OsSbS (P21/c)
functional: r²SCAN+rVV10
net magnetic moment: 0.0 μB/atom

ordered Sr0.5Ca0.5O (P4/mmm, #123)
functional: RPA on RPBE's orbitals, for r²SCAN's lowest face
surface energy by the RPA: 0.69 J/m²

ordered Mg0.5Cd0.5TiO3 (R3, #146), (10-14) face
functional: DFT (r2SCAN)
surface energy: 1.0 J/m2

BiSb3S6 (P21/m, #11)
functional: r²SCAN+rVV10
formation energy: -0.3 eV/atom

Y4FeGe8 (Pmm2)
functional: DFT (r2SCAN)
formation energy: -0.6 eV/atom

chalcopyrite MgGeAs2
functional: the RPA on a second structure type (on r²SCAN's orbitals)
relative energy of the α-NaFeO2-type form by the RPA: 259 meV per atom
absolute RPA energy difference from the α-NaFeO2-type form: 259 meV per atom

ordered Ba0.2Sr0.8O (C2/m, #12)
functional: diffusion Monte Carlo on cohesion (with LDA's fixed nodes, against r²SCAN+rVV10)
correction by diffusion Monte Carlo to the cohesive energy: -0.28 eV per atom

Y3Au (Pnma, #62), (110) face
functional: DFT (r2SCAN)
surface energy: 1.1 J/m2

In2TeSe (P-6m2)
functional: a fit to the RPA's screening (on r²SCAN's bands)
inverse range of the screening: 1.14 Å⁻¹

SrSiN2 (Cmce, #64), (010) face
functional: DFT (r2SCAN)
surface energy: 0.7 J/m2

SrPt2O6 (P-31m), no spin
functional: DFT (r2SCAN)
formation energy: -1.1 eV/atom

monoclinic CuO
functional: DFT (HSE06)
band gap of the HSE06 run from which G0W0 starts: 2.46 eV

NaSb3O4I2 (Amm2, #38)
functional: DFT (r2SCAN)
bulk modulus: 46 GPa

AlTi4Se4S4 (F-43m, #216)
functional: hybrid DFT (HSE06)
calculated least direct gap: 1.25 eV

SmTiGe (I4/mmm, #139)
functional: DFT (r2SCAN)
bulk modulus: 86 GPa

YIn(AsO4)2 (I-4m2)
functional: AFQMC on the volume (with the RPA's size correction)
bulk modulus by AFQMC: 149.8 GPa
volume by AFQMC: 12.49 Å³ per atom
correction by AFQMC to the volume: -1.1 %

MgCu2-type ScNi2
functional: DFT (r2SCAN)
formation energy: -0.5 eV/atom
observed: formation enthalpy -0.446 eV per atom (give or take 0.024, by direct synthesis calorimetry)

AgMg2InTe4 (I-42m)
functional: r²SCAN+rVV10
formation energy: -0.7 eV/atom

TiMn2 Laves phase
functional: DFT (r2SCAN)
volume: 14 Å³/atom
observed: volume 13.27 Å³/atom (diffraction)

Al2VO5 (C2/c, #15)
functional: r²SCANh
largest atomic moment: 0.79 μB
magnetisation: 0.00 T
lead of parallel spins over the best other order: -2 meV per magnetic atom

Sb(SH)S (Pnma, #62)
functional: r²SCAN+rVV10
shear modulus: 11 GPa
Young's modulus: 28 GPa

CaGeN2 (I-42d, #122)
functional: DFT (r2SCAN)
density: 4.45 g/cm³
energy above competing phases: 7 meV/atom
cohesive energy: 4.68 eV/atom

BaS3 (P-421m, #113)
functional: the RPA on formation and cohesion (on r²SCAN's orbitals)
cohesive energy by the RPA: 3.81 eV per atom
formation energy by the RPA: -1.31 eV per atom

vacancy-ordered double perovskite Cs2SnCl6 (Fm-3m)
functional: r²SCAN+rVV10
volume: 30 Å³/atom
observed: volume 30.97 Å³/atom (diffraction)